HSE run on CoPtF₆ (cobalt platinum fluoride) (space group R3̄) finished: cell volume per atom = 13.0 Å³ per atom [observed: volume 12.46 Å³/atom (diffraction)]
rev-vdW-DF2 run on Pb₂TeBr₂ (space group R3̄m) finished: cell volume per atom = 35.2 Å³ per atom
r²SCAN run on half-Heusler HfRhAs finished: cell volume per atom = 18.4 Å³ per atom
r2SCAN+rVV10 run on Zn₂(OH)₄·3H₂O (space group C2) finished: cell volume per atom = 7.8 Å³ per atom
r²SCAN run on Gd2NiAs2 (space group P63/mmc) finished: cell volume per atom = 21.2 Å³ per atom
r2SCAN+rVV10 run on KRe₂ON₃ (space group Pm), ISPIN = 1 finished: cell volume per atom = 13.4 Å³ per atom
r2SCAN+rVV10 run on NaIrS₂ (sodium iridium sulfide) (space group R3̄m) finished: cell volume per atom = 17.4 Å³ per atom
r²SCAN run on Lu₂HfO₅ (lutetium hafnium oxide) (space group Cc) finished: cell volume per atom = 13.7 Å³ per atom
r²SCAN run on ScGaS₂ (scandium gallium sulfide) (space group R3̄m) finished: cell volume per atom = 21.0 Å³ per atom
r2SCANh run on CaPdH₂ (calcium palladium hydride) (space group P4/mmm) finished: cell volume per atom = 12.0 Å³ per atom
HSEsol run on CsTlCl₃ (cesium thallium chloride) (space group Fm3̄m) finished: cell volume per atom = 33.8 Å³ per atom
r²SCAN run on ThZrPt2Sn2 (space group R3m) finished: cell volume per atom = 23.9 Å³ per atom